Calculated properties

Crystal	Symmetry	Case	Functional	Result	expt.
CdPb4S3Se2	I4mm, #107	-	r2SCAN	computed direct band gap 0.893 eV	-
skippenite (Bi2Se2Te)	-	shear strain of +2.4% between the [1-100] and [11-20] directions	r²SCAN+rVV10	computed direct band gap 0.936 eV	unstrained Bi2Se2Te (alloy, R-3m): band gap 0.25 eV (ARPES at 10-80 K)
NaBrF2	P6_3/mmc, #194	-	GW (G0W0 from r²SCAN)	computed direct band gap 5.615 eV	-
Ag2BrCl	Cmmm, #65	-	HSE06	computed direct band gap 2.489 eV	-
Ga3Al2Sb5 (gallium aluminum antimonide)	Imm2, #44	-	LDA	computed direct band gap 0.383 eV	Al0.4Ga0.6Sb (alloy, F-43m): band gap 1.16 eV (300 K, cast ingot, p-type 8.6e17 to 2.8e18 cm-3, optical)
Al2Ga5SbAs6	R3m, #160	-	GW (G0W0 from HSE06)	computed direct band gap 0.987 eV	-
Mg2Be2Se3Te	R3m, #160	uniaxial ε_[1-100] = +2%, ε⊥ = 0	HSE06	computed direct band gap 1.965 eV	-
ScInN2	R3m	-	PBEsol	computed direct band gap 1.335 eV	-
CuAu-ordered InCuTe2	-	-	HSE06	computed direct band gap 0.826 eV	InCuTe2 (I-42d): band gap 1.0 eV
TlLi2AsSe4	I-42m, #121	lattice fixed to that of Li2TlAsS4	MVS	computed direct band gap 0.883 eV	-
CdZnPbO4 (cadmium zinc lead oxide)	Imma, #74	-	HSE06	computed direct band gap 1.207 eV	-
Ag3AuS2 (silver gold sulfide)	R-3m, #166	-	r2SCAN	computed direct band gap 1.959 eV	-
Mg2Si2PSbAs2	C2	+1.5% biaxial strain in the (001) plane	HSE06	computed direct band gap 1.598 eV	-
Ga3AlPAs3	R3m	+2.4% biaxial strain in the (11-20) plane	DD-r²SCANH	computed direct band gap 1.427 eV	-
MgTe (magnesium telluride)	Fm-3m, #225	0.5 GPa	GAM	computed direct band gap 1.670 eV	MgTe (F-43m) at ambient pressure: band gap 3.6 eV
CrVO4-type AlPO4	-	-	DD-r²SCANH	computed direct band gap 9.726 eV	-
Cd7ZnTe8 (cadmium zinc telluride)	P3m1, #156	-	SG4	computed direct band gap 0.729 eV	-
CdMgSSe	Pmc2_1, #26	-	r2SCAN	computed direct band gap 2.379 eV	-
Li3CuCl4	R3m	-	HSE06	computed direct band gap 3.660 eV	-
LaAlTe2 (lanthanum aluminum telluride)	Pm, #6	uniaxial [001] strain of -1.2%	evGW@r²SCAN	computed direct band gap 0.972 eV	-
Bi4SOSe2Cl4	Cm, #8	-	HSE06+D3(BJ)	computed direct band gap 2.280 eV	-
Ga2Al2AsP3	P3m1	-	rev-vdW-DF2	computed direct band gap 1.300 eV	-
Al6Si5	R-3c	-1.6% biaxial strain in the (0001) plane	DD-RSH-CAM	computed direct band gap 1.034 eV	-
NbOClBr2	C2, #5	-	HSE06+D3(BJ)	computed direct band gap 3.213 eV; directionally averaged hole effective mass (harmonic mean) 1.716 m0; GH 12.91 GPa; E_VRH 31.56 GPa; Poisson's ratio (Hill) 0.222	-